First-principles data

crystal	symmetry	case	functional	remark	volume [Å³/atom]	measured
titanium sulfide TiS<sub>2</sub>	No. 164	-	GFN1-xTB (tight binding)	doubtful: it relaxed to a cell whose proportions differ from the given one's by over 8%	17.3	volume 19.14 Å³/atom (diffraction)
HfGeSi	No. 43	-	PET-MAD-S 1.6 (machine-learned potential)	-	16.9	-
potassium beryllium phosphide K<sub>4</sub>BeP<sub>2</sub>	No. 166	-	SevenNet-l3i5 (machine-learned potential)	-	32.2	volume 32.36 Å³/atom (diffraction)
cadmium telluride CdTe	-	-1.6% uniaxial strain parallel to [001]	MACE-MPA-0 (machine-learned potential)	-	36.7	unstrained CdTe (F-43m): volume 34.01 Å³/atom (diffraction)
VBGe2	P3m1	-	PET-OMat-S (machine-learned potential)	-	15.4	-
magnesium cadmium zinc telluride MgCdZn<sub>2</sub>Te<sub>4</sub>	No. 8	under biaxial strain of +1.5% in the (001) plane	PET-OMat-S (machine-learned potential)	-	32.9	-
Au-Ag compound Au<sub>7</sub>Ag	No. 47	+1.5% uniaxial strain parallel to [001]	PBEsol	-	17.0	-
BiSbS<sub>3</sub>	No. 160	-1.5% uniaxial strain parallel to [1-100]	MACE-MPA-0+D3(BJ) (machine-learned potential)	-	24.7	-
Pb4SSe3	R-3m	-	SevenNet-0 (machine-learned potential)	-	29.3	-
InAlPSb	No. 160	under biaxial strain of -2% in the (0001) plane	r²SCAN	-	26.7	-
SiC<sub>3</sub>	No. 44	+3% uniaxial strain parallel to [100]	PET-OMat-S (machine-learned potential)	-	8.3	-
ordered Ga<sub>0.5</sub>Al<sub>0.5</sub>N	No. 156	+3% uniaxial strain parallel to [0001]	revPBE+D3(BJ)	-	11.1	-
Al3PAsSb	P3m1	-	PET-MAD-S 1.6 (machine-learned potential)	-	24.2	-
AlBN<sub>2</sub>	No. 156	under biaxial strain of -3.6% in the (0001) plane	WC	-	7.8	-
ordered In<sub>0.5</sub>Ga<sub>0.5</sub>Bi	No. 123	under biaxial strain of +4.5% in the (001) plane	LDA	-	27.4	-
titanium niobium nitride Ti<sub>4</sub>NbN<sub>5</sub>	No. 12	-	SevenNet-l3i5 (machine-learned potential)	-	9.9	-
In<sub>7</sub>AlP<sub>2</sub>As<sub>6</sub>	No. 6	under an applied pressure of 6 GPa	LDA	-	24.2	-
In<sub>3</sub>GaTe<sub>2</sub>Se<sub>2</sub>	No. 156	-0.5% uniaxial strain parallel to [1-100]	SevenNet-0+D3(BJ) (machine-learned potential)	-	31.1	-
strontium hafnium zirconium oxide Sr<sub>3</sub>HfZr<sub>2</sub>O<sub>9</sub>	No. 123	-	MACE-MPA-0 (machine-learned potential)	-	14.6	-
Ru-Ni-Al compound RuNiAl<sub>2</sub>	No. 99	+1% uniaxial strain parallel to [001]	PBE	-	13.0	-
BeBrCl	No. 55	-2% uniaxial strain parallel to [001]	r²SCAN+rVV10	-	23.9	-
Co-In-Al compound Co<sub>3</sub>In<sub>6</sub>Al<sub>4</sub>	No. 194	-	PBE	-	17.6	-
Ti<sub>2</sub>HfCN<sub>2</sub>	No. 156	+2% uniaxial strain parallel to [0001]	PBE	-	10.7	-
orthorhombic tridymite (SiO<sub>2</sub>)	No. 20	-	Tersoff (force field)	-	15.7	volume 15.08 Å³/atom (diffraction)
lead calcium zirconium oxide PbCaZr<sub>2</sub>O<sub>6</sub>	No. 160	-	PBEsol	-	14.3	-
ordered W<sub>0.5</sub>Mo<sub>0.5</sub>O<sub>3</sub>	No. 11	under biaxial strain of +0.75% in the (001) plane	rev-vdW-DF2	-	12.8	-
Si2GeN4	P21/m	+1% uniaxial strain along [100]	LDA	-	11.0	-
sodium niobium oxide NaNbO<sub>3</sub>	No. 160	under biaxial strain of +1.6% in the (0001) plane	MACE-MPA-0 (machine-learned potential)	-	13.4	unstrained NaNbO3 (Pbcm): volume 11.88 Å³/atom (diffraction)
CoNiGeSi	No. 26	-	PBEsol	-	12.3	-
cerium boride CeB<sub>6</sub>	No. 221	-	PBEsol	-	9.8	volume 10.16 Å³/atom (338 K, diffraction)
ScSb<sub>3</sub>Se<sub>2</sub>Te<sub>4</sub>	No. 160	-	PBE+D3(BJ)	-	28.9	-
ordered Ge<sub>0.3125</sub>Si<sub>0.6875</sub>	No. 6	under biaxial strain of +1% in the (010) plane	PBE	-	21.7	-